Simulation summary

trigonal B2NP (P3m1, trigonal) by DFT (PBEsol) -> shear modulus (Hill average) 192.6 GPa, Young's modulus (Hill average) 449.2 GPa, elastic constant C11 468.7 GPa, elastic constant C12 93.30 GPa, elastic constant C13 61.43 GPa, elastic constant C33 664.0 GPa
Si3As4 (P-43m) by PET-OMat-S (machine-learned potential) -> shear modulus (Hill average) 40.06 GPa, Young's modulus (Hill average) 96.77 GPa, elastic constant C11 90.22 GPa, elastic constant C12 37.72 GPa, elastic constant C44 53.18 GPa, Poisson's ratio (Hill average) 0.208
orthorhombic ZnNa2SiO4 (C2221, orthorhombic) by MACE-MPA-0+D3(BJ) (machine-learned potential) -> shear modulus (Hill average) 20.37 GPa, Young's modulus (Hill average) 55.87 GPa
Ga3AlAs2Sb2 (Cm) by SevenNet-0 (machine-learned potential) -> shear modulus (Hill average) 19.77 GPa, Young's modulus (Hill average) 52.22 GPa, Poisson's ratio (Hill average) 0.321, Vickers hardness (empirical estimate) 2.985 GPa, longitudinal speed of sound in a polycrystal 3.917 km/s, transverse speed of sound in a polycrystal 2.012 km/s
hexagonal ordered Pt2In0.5Ga0.5 (P-6m2, hexagonal) by MACE-MPA-0 (machine-learned potential) -> shear modulus (Hill average) 22.53 GPa, Young's modulus (Hill average) 64.99 GPa, elastic constant C11 245.4 GPa, elastic constant C12 216.3 GPa, elastic constant C13 124.7 GPa, elastic constant C33 279.7 GPa
hexagonal Hf3Si3N8 (P-6, hexagonal) by PET-OMat-S (machine-learned potential) -> shear modulus (Hill average) 42.58 GPa, Young's modulus (Hill average) 116.9 GPa, elastic constant C11 206.9 GPa, elastic constant C12 145.9 GPa, elastic constant C13 89.96 GPa, elastic constant C33 310.5 GPa
trigonal Al2GaP2N (P3m1, trigonal) by DFT (PBEsol) -> shear modulus (Hill average) 50.92 GPa, Young's modulus (Hill average) 131.2 GPa, elastic constant C11 168.6 GPa, elastic constant C12 70.69 GPa, elastic constant C13 55.93 GPa, elastic constant C33 231.2 GPa
TiNbRu2 (Fm-3m) by PET-MAD-S 1.6 (machine-learned potential) -> shear modulus (Hill average) 88.50 GPa, Young's modulus (Hill average) 226.1 GPa, elastic constant C11 312.2 GPa, elastic constant C12 97.74 GPa, elastic constant C44 77.82 GPa, Poisson's ratio (Hill average) 0.277
CuAu-ordered Ga2PAs (P-4m2) by PET-OMat-S (machine-learned potential) -> shear modulus (Hill average) 42.43 GPa, Young's modulus (Hill average) 104.7 GPa, elastic constant C11 129.5 GPa, elastic constant C12 21.05 GPa, elastic constant C13 45.54 GPa, elastic constant C33 106.6 GPa
trigonal lead zinc nitride (PbZn2N2) (P-3m1, trigonal) by PET-OMAD-S (machine-learned potential) -> shear modulus (Hill average) 50.44 GPa, Young's modulus (Hill average) 132.0 GPa, elastic constant C11 188.9 GPa, elastic constant C12 80.10 GPa, elastic constant C13 86.10 GPa, elastic constant C33 157.1 GPa
ZB GaAs by PET-OMat-S (machine-learned potential) -> shear modulus (Hill average) 38.16 GPa, Young's modulus (Hill average) 94.18 GPa, elastic constant C11 95.06 GPa, elastic constant C12 41.03 GPa, elastic constant C44 48.09 GPa, Poisson's ratio (Hill average) 0.234 [measured: shear modulus = 46.6 GPa, Young's modulus = 116 GPa, C11 = 119 GPa (zincblende, 300 K, recommended value), C12 = 53.72 GPa (β-ZnS type, single crystal, 298 K), C44 = 59 GPa (cubic, single crystal, 298 K, adiabatic), Poisson's ratio = 0.24]
cubic vanadium aluminum nitride (VAl3N) (Pm-3m, cubic) by SevenNet-l3i5 (machine-learned potential) -> shear modulus (Hill average) 29.18 GPa, Young's modulus (Hill average) 79.35 GPa, elastic constant C11 119.2 GPa, elastic constant C12 81.82 GPa, elastic constant C44 39.35 GPa, Poisson's ratio (Hill average) 0.360